First-principles data

Crystal & Symmetry & System & Theory & Result & experimental value \\
\hline
tetragonal ordered Ba$_{0.125}$Ca$_{0.875}$TeF$_6$(100) surface & I4mm & - & DFT-r2SCAN & surface energy 1.15 J/m2 & - \\
triclinic Cu$_2$TaO$_4$ (copper tantalum oxide) & P-1 & - & r2SCAN+U+rVV10 & shear modulus 46 GPa; Young's modulus 124 GPa & - \\
tetragonal MnCo$_8$ intermetallic & I4/mmm & (211) facet & DFT-r2SCAN & work function 4.44 eV & - \\
tetragonal FeCo$_2$Pd$_3$ intermetallic & P4/mmm & - & r2SCAN, harmonic & lowest optical phonon at Γ (negative if imaginary) by r2SCAN 96 cm⁻¹; highest phonon at Γ without the LO shift by r2SCAN 275 cm⁻¹; lowest phonon among the waves that double the cell (negative if imaginary) by r2SCAN 51 cm⁻¹; most imaginary phonon (negative, or 0 if there is none) by r2SCAN 0 cm⁻¹; top of the phonon spectrum by r2SCAN 306 cm⁻¹; mean phonon frequency by r2SCAN 175 cm⁻¹ & - \\
monoclinic CoGeSe & P2$_1$/c & - & r2SCAN+rVV10 & formation energy -0.28 eV/atom & - \\
GaCr2RhO6 & Pna21 & - & DFT-HSE06 & calculated band gap 3.44 eV & - \\
tetragonal SrPdSe (strontium palladium selenide) & I4/mmm & - & DFT-HSE06 & calculated band gap 0.74 eV & - \\
hexagonal Ni$_2$Sn intermetallic & P6$_3$/mmc & (11-24) facet, without spin polarization & DFT-PBEsol & surface energy 1.36 J/m2 & - \\
AgBe2InTe4 & No. 121 & - & HSE06+D3 & magnetic moment 0.00 μB/atom & - \\
hexagonal AuHg$_2$ intermetallic & P6$_3$/mmc & (0001) facet & r2SCAN+rVV10 & work function 4.33 eV & - \\
trigonal Sc$_6$Al$_4$B$_9$ (scandium aluminum boride) & P-3m1 & - & DFT-r2SCAN & density 3.38 g/cm³; energy above competing phases 82 meV/atom; cohesive energy 5.66 eV/atom; states at Fermi level 0.32 per eV per atom & - \\
tetragonal Ti$_3$In$_2$Sn intermetallic & P4/mmm & - & DFT-r2SCAN & density 7.06 g/cm³; energy above competing phases 71 meV/atom; cohesive energy 3.93 eV/atom; states at Fermi level 0.53 per eV per atom & - \\
cubic ZnBeO$_2$ (zinc beryllium oxide) & Ia-3d & - & DFT-HSE06 & calculated band gap 3.97 eV & - \\
tetragonal ordered Ba$_{0.75}$Sr$_{0.25}$TiO$_3$ & I4mm & - & G0W0 with spin-orbit coupling & calculated band gap 3.56 eV & - \\
3R-TaS$_2$ & - & - & vdW-DF-cx & volume 19.0 Å³/atom & TaS2 (Fmm2): volume = 35.06 Å³/atom (diffraction) \\
triclinic Cu$_2$V$_2$O$_7$ (copper vanadium oxide) & P-1 & - & r2SCAN+U & formation energy -1.78 eV/atom & - \\